Tl2LiFeF6 [P-3m1] by AM05 -> net moment 0.50 μB/atom
Ru11Pt [#25], uniaxially strained by +1.5% along [100] by DFT-r2SCAN -> density of states within about 0.4 eV of the Fermi level 0.848 states/eV per atom, energy relative to the unstrained cell 4.295 meV/atom, uniaxial stress, positive in tension 6.670 GPa
cassiterite (SnO2) by MS2 (remark: without LO-TO splitting) -> top optical phonon 761 cm-1; vs experiment: highest zone-centre phonon = 782 cm⁻¹ (rutile, single crystal, B2g, Raman active)
In3AlN4 [#6] by DFT-r2SCAN -> lattice constant a 5.556 Å, lattice constant b 3.419 Å, lattice constant c 5.973 Å, density 6.256 g/cm³, mean distance to the nearest neighbour 2.021 Å, β of the conventional cell 90.24 °
RbKCu2 [Fm-3m], at 2 GPa by DFT-PBEsol -> lattice constant a 7.600 Å, density 3.808 g/cm³, mean distance to the nearest neighbour 3.291 Å, mean distance from the Cu site to its 8 nearest neighbours 3.291 Å
CrB-type SrSi, +2.4% (100) biaxial strain by PET-OMAD-S (machine-learned potential) -> volume 27.6 Å³/atom; vs experiment: unstrained SrSi (Cmcm): volume = 27.64 Å³/atom (diffraction)
alpha-GeTe [#160], +1.5% axial strain along [11-20] at fixed cross-section by DFT-PBEsol (remark: without LO-TO splitting) -> top optical phonon 119 cm-1; vs experiment: unstrained GeTe (rhombohedral, R3m): highest zone-centre phonon = 140 cm⁻¹ (A1 mode, Raman)
SnCdO2 [#8] by DFT (LDA) (remark: doubtful) -> density of states within about 0.2 eV of the Fermi level 0.018 states/eV per atom
Mg2Cd2I5Cl3, sheet, both in-plane lattice constants changed by +4% by DFT-PBE -> electron affinity 3.97 eV
MoPt2-type VPt2, +1.2% (100) biaxial strain by DFT-r2SCAN -> longest distance from V to its first shell of neighbours 2.885 Å, strain normal to the (100) plane -0.707 %
Ta6CN2 [P312], +1.6% biaxial strain in the (10-10) plane by DFT-r2SCAN -> volume 13.7 Å³/atom
Al4TeSeS2 [P3m1] by PBE+D3(BJ) -> bulk modulus 32 GPa
Al7PAs6 [#160], uniaxially strained by +1.2% along [0001] by DFT-PBE -> energy relative to the unstrained cell 1.261 meV/atom, uniaxial stress, positive in tension 1.478 GPa
Pt5InP [#123], -1.5% (001) biaxial strain by DFT-PBEsol -> density of states within about 0.2 eV of the Fermi level 0.208 states/eV per atom, energy relative to the unstrained cell 9.195 meV/atom, mean in-plane stress, positive in tension -6.231 GPa
Cd3ZnTe4 [#65] by DFT-PBEsol -> volume 26.2 Å³/atom
Pd4GeSi3 [#146] by SevenNet-l3i5 (machine-learned potential) -> lowest optical phonon at the zone centre (negative if imaginary) 68.06 cm⁻¹